Computed values

DFT-r2SCAN run on tetragonal RuMn4Nb5 in P4/mmm, +1% (001) biaxial strain finished: cell volume per atom = 14.7 Å^3/atom
WC run on ZnCd5Se3Te3 in Pm finished: cell volume per atom = 29.7 Å^3/atom
MACE-MPA-0 (machine-learned potential) run on cubic CuPdPtV in F-43m finished: cell volume per atom = 14.2 Å^3/atom
DFT-PBEsol run on tetragonal AlGaZnS4 in I-4, +2.4% (001) biaxial strain finished: cell volume per atom = 20.8 Å^3/atom
DFT-PBEsol run on MAX-phase GaTi2N, +0.75% uniaxial strain parallel to [0001] finished: cell volume per atom = 12.7 Å^3/atom
DFT-r2SCAN run on trigonal Au3PdNaC6N6 in P312, at a pressure of 8 GPa finished: cell volume per atom = 13.9 Å^3/atom
r²SCAN+SOC run on rhombohedral AlCu2Sr2 in R-3m, +1.2% (0001) biaxial strain finished: cell volume per atom = 30.0 Å^3/atom
DFT-r2SCAN run on monoclinic Ti2SiMoC4 in C2/m finished: cell volume per atom = 9.8 Å^3/atom
optPBE-vdW run on tetragonal Al2Pd2La in P4/nmm, +0.5% (001) biaxial strain finished: cell volume per atom = 20.2 Å^3/atom
DFT-r2SCAN run on rhombohedral ScC3O6H3 in R3m finished: cell volume per atom = 8.6 Å^3/atom
DFT-r2SCAN run on tetragonal AlBa3O4F in I4/mcm finished: cell volume per atom = 16.7 Å^3/atom
optB88-vdW run on monoclinic RhAuS2 in P2/c finished: cell volume per atom = 19.1 Å^3/atom
DFT-r2SCAN run on tetragonal BiGa2Sb in P-4m2, P-4m2 configuration, 33% heteroatomic pairs finished: cell volume per atom = 30.4 Å^3/atom
DFT-r2SCAN run on monoclinic NbAs2 in C2/m, -1.2% (001) biaxial strain finished: cell volume per atom = 17.9 Å^3/atom; vs experiment: unstrained NbAs2 (C2/m): volume 18.01 Å³/atom (295 K, diffraction)
DFT-PBEsol run on rhombohedral Sn2Ru3VNb in R3m finished: cell volume per atom = 16.5 Å^3/atom
DFT-HSE06 run on cubic ZnCa3O in Pm-3m, +1% (110) biaxial strain finished: cell volume per atom = 23.0 Å^3/atom
EAM (force field) run on TaCo2 in Fd-3m, -3% uniaxial strain along [111] finished: cell volume per atom = 12.9 Å^3/atom; vs experiment: unstrained TaCo2 (Fd-3m): volume 12.59 Å³/atom (diffraction)
DFT-r2SCAN run on monoclinic HfAl2ZnN4 in Pm finished: cell volume per atom = 11.9 Å^3/atom
DFT-r2SCAN run on tetragonal W2TiGe2 in P4/mbm finished: cell volume per atom = 15.5 Å^3/atom
DFT-r2SCAN run on trigonal ordered Sn0.5Si0.375Ge0.125 in P3m1, -0.75% (0001) biaxial strain finished: cell volume per atom = 27.1 Å^3/atom
CHGNet 0.3.0+D3(BJ) (machine-learned potential) run on monoclinic SiF4 in C2/c finished: cell volume per atom = 14.9 Å^3/atom; vs experiment: SiF4 (I-43m): volume 15.83 Å³/atom (diffraction)
r²SCAN-L run on cubic SnPb7Se8 in Fm-3m, +1% (001) biaxial strain finished: cell volume per atom = 30.0 Å^3/atom
DFT-HSE06 run on monoclinic GaSiGe2C3N in Pm finished: cell volume per atom = 11.3 Å^3/atom
DFT-HSE06 run on hexagonal AuCr4GeC2 in P-6m2 finished: cell volume per atom = 11.1 Å^3/atom
DFT-r2SCAN run on cubic PbWO4 in P2_13 finished: cell volume per atom = 16.8 Å^3/atom; vs experiment: PbWO4 (I41/a): volume 14.99 Å³/atom (290 K, diffraction)
BEEF-vdW run on rhombohedral OsLiCl6 in R-3 finished: cell volume per atom = 24.5 Å^3/atom
DFT-r2SCAN run on monoclinic SnHg4Te4Se in Cm finished: cell volume per atom = 35.2 Å^3/atom
DFT-PBEsol run on hexagonal MgHCl in P6_3/mmc finished: cell volume per atom = 19.6 Å^3/atom
AM05 run on PbMgS2 in P3m1, at 8 GPa finished: cell volume per atom = 24.6 Å^3/atom
DFT-PBEsol run on monoclinic Al6Rh3Ni2Co in Pm finished: cell volume per atom = 12.4 Å^3/atom
LAK run on simple cubic BiBaO3, at a pressure of 16 GPa finished: cell volume per atom = 15.5 Å^3/atom; vs experiment: BiBaO3 (C2/m) at ambient pressure: volume 16.35 Å³/atom (diffraction)
PBEsol+D3(BJ) run on orthorhombic ZnBa2O3 in Immm, +2% uniaxial strain parallel to [100] finished: cell volume per atom = 17.0 Å^3/atom; vs experiment: unstrained ZnBa2O3 (C2/c): volume 17.36 Å³/atom (diffraction)